LiNi2P2 (No. 139), +1.5% (001) biaxial strain | PET-OMat-S (machine-learned potential) (remark: without LO-TO splitting) | top optical phonon 475 cm-1
B4AlSb3As2 (Imm2), +1.5% uniaxial strain along [001] | PBEsol (remark: without LO-TO splitting) | top optical phonon 620 cm-1
CdSnPAs (No. 24) | PBEsol (remark: without LO-TO splitting) | top optical phonon 318 cm-1
NbVAu2 (No. 123), +1.5% biaxial (110) strain at constant perpendicular cell length | HSE03 (remark: without LO-TO splitting) | top optical phonon 180 cm-1
W2TiB2 (P4/mbm) | HSE06 (remark: without LO-TO splitting) | top optical phonon 678 cm-1
zinc-blende ZnO, uniaxially strained by -1.2% along [001] | r²SCAN (remark: without LO-TO splitting) | top optical phonon 395 cm-1; vs experiment: unstrained ZnO (P63mc): highest zone-centre phonon 551.7 cm⁻¹ (single crystal, 10 K, inelastic neutron scattering)
BeHg3S4 (No. 215) | r²SCAN (remark: without LO-TO splitting) | top optical phonon 464 cm-1
Mg2Zn2SnSiO8 (No. 12) | rigid-ion Morse (force field) (remark: without LO-TO splitting) | top optical phonon 833 cm-1
Hg3Zn5S5Se3 (No. 156), +2.4% (0001) biaxial strain | Stillinger-Weber (force field) (remark: without LO-TO splitting) | top optical phonon 440 cm-1
Sr2CoZnO2Se2 (No. 156), uniaxially strained by -1.5% along [11-20] | HSE06 (remark: not the ground state; without LO-TO splitting) | top optical phonon 630 cm-1
RbCdInBr6 (P312) | r²SCAN (remark: without LO-TO splitting) | top optical phonon 185 cm-1
Ag4CuAl5 (No. 187) | PBEsol (remark: without LO-TO splitting) | top optical phonon 300 cm-1
ZrTe (zirconium monotelluride) (No. 129) | r²SCAN (remark: without LO-TO splitting) | top optical phonon 200 cm-1
Cu2ZnBr4 (No. 111), at 3 GPa | r²SCAN (remark: without LO-TO splitting) | top optical phonon 224 cm-1
ZrMoZn4 (No. 216) | SevenNet-0 (machine-learned potential) (remark: without LO-TO splitting) | top optical phonon 324 cm-1
Au4AgSn3 (Pmm2), +2% uniaxial strain along [001] | PET-OMat-S (machine-learned potential) (remark: without LO-TO splitting) | top optical phonon 166 cm-1
Ir2Mg3 (No. 164) | PET-OMat-S (machine-learned potential) (remark: without LO-TO splitting) | top optical phonon 331 cm-1
CuAu-ordered GaAlN2 | PET-OMAD-S (machine-learned potential) (remark: without LO-TO splitting) | top optical phonon 679 cm-1
Pt5IrSi3 (No. 38) | PBEsol (remark: without LO-TO splitting) | top optical phonon 413 cm-1
AgCdGaSe3 (No. 8), constrained to the AgCdInSe3 lattice | r²SCAN (remark: without LO-TO splitting) | top optical phonon 242 cm-1
TaAgZnIn (No. 99) | HSE06 (remark: without LO-TO splitting) | top optical phonon 195 cm-1
ScSeF (C2/m), +2.25% biaxial strain in the (001) plane | vdW-DF (remark: without LO-TO splitting) | top optical phonon 335 cm-1
Ti6N (P-31m), +1.5% biaxial strain in the (0001) plane, other dimensions held | PBEsol (remark: without LO-TO splitting) | top optical phonon 560 cm-1
CsRb2As (No. 225) | PET-OMat-S (machine-learned potential) (remark: without LO-TO splitting) | top optical phonon 79 cm-1
ZnPt2Ga (I4/mmm) | PBEsol (remark: without LO-TO splitting) | top optical phonon 191 cm-1
Hf3Zr2S6Se4 (No. 156), at 1 GPa | PET-OMat-S+D3(BJ) (machine-learned potential) (remark: without LO-TO splitting) | top optical phonon 344 cm-1
Mg3SSeTe (No. 44) | PET-OMat-S (machine-learned potential) (remark: without LO-TO splitting) | top optical phonon 322 cm-1
BaCuZnGa (No. 160) | r²SCAN (remark: without LO-TO splitting) | top optical phonon 204 cm-1
AuCl (I41/amd), -1.5% biaxial strain in the (001) plane | PBEsol (remark: without LO-TO splitting) | top optical phonon 330 cm-1
K2Li2ThO4 (No. 12), -2.25% (001) biaxial strain | PBEsol (remark: without LO-TO splitting) | top optical phonon 562 cm-1
CoCuPd8 (No. 65) | SevenNet-0 (machine-learned potential) (remark: without LO-TO splitting) | top optical phonon 215 cm-1
HfNbV4 (F-43m) | PET-OMat-S (machine-learned potential) (remark: without LO-TO splitting) | top optical phonon 304 cm-1